DFT results

LiNbO3-type magnesium metasilicate by WC -> calculated lowest direct bandgap 5.125 eV [experiment: MgSiO3 (enstatite, Pbca): band gap = 8.8 eV (300 K, normal-incidence specular reflectance)]
CdNaAgSnSe4 (space group C2), at 2 GPa by HSE06@PBE -> calculated lowest direct bandgap 1.363 eV
MgGeO3 (space group R32), +0.8% biaxial strain in the (11-20) plane by DFT (PBE) -> calculated lowest direct bandgap 2.693 eV [experiment: unstrained MgGeO3 (Pbca): optical gap = 5.68 eV (polycrystal, 295 K, diffuse reflectance)]
Sc₂AlGaO₆ (space group Cm), at a pressure of 12 GPa by DFT (PBEsol) -> calculated lowest direct bandgap 3.179 eV
CuGaI4 (space group I-4) by HSEsol -> calculated lowest direct bandgap 2.860 eV
MgZnPI (space group P3m1) by GW (G0W0@PBE) -> calculated lowest direct bandgap 1.955 eV
Zn7S2Se5 (space group R3m), +0.75% uniaxial strain along [0001] by DFT (PBE) -> calculated lowest direct bandgap 1.152 eV
MgZnCl₄ (space group C2/m) by PBE+D3(BJ) -> calculated lowest direct bandgap 4.539 eV
YAlO3 (space group R32) by PBE0 -> calculated lowest direct bandgap 6.641 eV
Rb₁₂IClBr₁₀ (space group C2/m), at a pressure of 4.5 GPa by HSE06@PBE -> calculated lowest direct bandgap 5.433 eV
potassium niobium oxide (KNbO₃) (space group Pm-3m), [001]–[110] shear strain: +0.75% by GW (G0W0@PBE) -> calculated lowest direct bandgap 3.166 eV
TiSiO4 (space group Pmc21) by DFT (PBE) (remark: doubtful) -> calculated lowest direct bandgap 3.615 eV
AlN (space group F-43m) by r2SCAN meta-GGA -> calculated lowest direct bandgap 4.886 eV [experiment: AlN (F-43m): smallest direct gap = 5.93 eV (film, spectroscopic ellipsometry)]
CdZnO₂ (space group P3m1) by HSEsol -> calculated lowest direct bandgap 1.365 eV
InGaPAs (space group R3m), +1.2% (0001) biaxial strain by r2SCAN meta-GGA -> calculated lowest direct bandgap 0.404 eV
MgCdSe₂ (space group R-3m) by vdW-DF-cx -> calculated lowest direct bandgap 0.927 eV
WMoTe₄ (space group P-6m2), [1-100]–[0001] shear strain: +1.2% by DFT-LDA -> calculated lowest direct bandgap 0.914 eV
CuAu-ordered InGaSb2 (space group P-4m2) by r2SCANh -> calculated lowest direct bandgap 0.592 eV [experiment: Ga0.5In0.5Sb (alloy, F-43m): band gap = 0.34 eV]
GaY₂N₃ (space group P3m1) by HSE06@PBE -> calculated lowest direct bandgap 1.851 eV
GeTiO₄ (space group P-4m2) by B3LYP -> calculated lowest direct bandgap 4.032 eV
PbTiO₄ (space group Cmmm) by HSE06 hybrid DFT -> calculated lowest direct bandgap 2.351 eV
In2ClBr, sheet, +2% biaxial strain in its plane by DFT (PBE) -> calculated lowest direct bandgap 2.346 eV
selenium diiodide (SeI₂) (space group P4₂/mnm) by rev-vdW-DF2 -> calculated lowest direct bandgap 0.859 eV
Li2AuCl3 (space group P-3m1) by HSE06 hybrid DFT -> calculated lowest direct bandgap 3.398 eV
InAu₇O₄ (space group C2/m), +3% biaxial strain parallel to (100), zero out-of-plane strain by DFT-LDA -> calculated lowest direct bandgap 0.511 eV
orthorhombic tridymite (SiO2) (space group C2221) by HSE06@PBE -> calculated lowest direct bandgap 7.356 eV [experiment: SiO2 (P42/mnm): optical gap = 8.75 eV (single crystal, 290 K, optical absorption threshold)]
caesium germanium iodide (CsGeI₃) (space group Pm-3m), keeping the CsSnI₃ lattice by PBEsol0 -> calculated lowest direct bandgap 2.004 eV [experiment: unstrained CsGeI3 (R3m): band gap = 1.6 eV]
CdSiP2 (space group I-42d), on the lattice of CdGeP2 by HSE06@PBE -> calculated lowest direct bandgap 2.214 eV [experiment: unstrained CdSiP2 (I-42d): smallest direct gap = 2.71 eV (300 K, reflectance spectra)]
Bi2S3, sheet, -1% biaxial strain in its plane by r2SCAN meta-GGA -> calculated lowest direct bandgap 1.979 eV
Pb2TiHfO6 (space group P4mm) by vdW-DF-C09 -> calculated lowest direct bandgap 1.906 eV
H2CdO2, sheet, -1% biaxial strain in its plane by HSE06@PBE -> calculated lowest direct bandgap 3.849 eV
PbHf₂SiO₈ (space group Imm2) by HSE06@PBE -> calculated lowest direct bandgap 2.724 eV